Compound, Space group, lab value, Method, Bulk modulus B0 [GPa]
intermetallic LaNiAg, Cmcm, -, r2SCAN, 68
AsCu₄KS₄, P2₁, -, r2SCAN, 47
TiP-type HfP, P63/mmc, -, r2SCAN, 153
scandium tungsten boride (ScWB₄), Pbam, -, r2SCAN, 239
AgCo2Te4, Fd-3m, -, r2SCAN, 75
anatase-type ZrO2, I41/amd, ZrO2 (phase not stated): bulk modulus = 212 GPa, r2SCAN, 185
titanium vanadium oxide (Ti₂VO₄), C2/m, -, r2SCAN+U, 148
sodium silver fluoride (NaAgF₄), I4/mcm, -, r2SCAN+rVV10, 48
intermetallic Ti₂PdCu₂, P4/nmm, -, r2SCAN, 158
BBaBiO₄, Pna2₁, -, r2SCAN, 53
scandium titanium oxide (ScTi₂O₅), Cc, -, r2SCAN+U, 187
Pr4SbSe3, Cmmm, -, r2SCAN+rVV10, 74
α-manganese arsenide, P6₃/mmc, "bulk modulus = 28.8 GPa (single crystal, Reuss value from compliances measured by Dörfler and Bärner)", r2SCAN, 70
BSTa₂, P6₃/mmc, -, r2SCAN, 201
orthorhombic molybdenum monoboride, -, "MoB (I41/amd): bulk modulus = 311 GPa (powder, angle-dispersive X-ray diffraction in a diamond anvil cell)", r2SCAN+rVV10, 329
rhodium gallium silicide (Rh₄GaSi₃), Pm, -, r2SCAN, 201